Calculated properties

* SrMg2Ir4Si4 (I-42m): PET-MAD-S 1.6 (machine-learned potential) volume 18 Å³/atom
* LaMg2Si2 (P-3m1): GGA-PBEsol volume 24 Å³/atom
* In6S4Se2Te3 (Cm): rev-vdW-DF2 volume 27 Å³/atom
* InGaAl4As4P2 (Cm): r²SCAN volume 23 Å³/atom
* ScGeSbSe4 (R3m): DFT-LDA volume 23 Å³/atom
* C2HgN2Se2 (P21/c): HSE06+D3(BJ) volume 21 Å³/atom
* CrRhPtPd (P4mm): r²SCAN volume 14 Å³/atom
* Mo4Pd3Pt (Fmm2): GGA-PBEsol volume 15 Å³/atom
* KAg2PS4 (I-42m): GGA-PBEsol volume 22 Å³/atom; vs observed: volume = 22.56 Å³/atom (diffraction)
* LaIrAg (Imma): HSE volume 20 Å³/atom
* LaSiBi2 (P4/mmm): HSE volume 27 Å³/atom
* GeSe (P63/mmc), -2.4% biaxial strain in the (10-10) plane: r²SCAN volume 22 Å³/atom; vs observed: unstrained GeSe (Pnma): volume = 22.91 Å³/atom (diffraction)
* NbGe2 (niobium digermanide) (I4/mmm): HISS volume 16 Å³/atom
* Pt3Ni4 (Immm), spins alternating (010) planes: GGA-PBEsol volume 12 Å³/atom
* Bi2Si3O9 (P63/m), ε_[1-100] = +2.4%, uniaxial: GGA-PBEsol volume 14 Å³/atom
* CoVO4 (Cmmm), (100) in-plane biaxial strain of -2%: PET-MAD-S 1.6 (machine-learned potential) volume 9 Å³/atom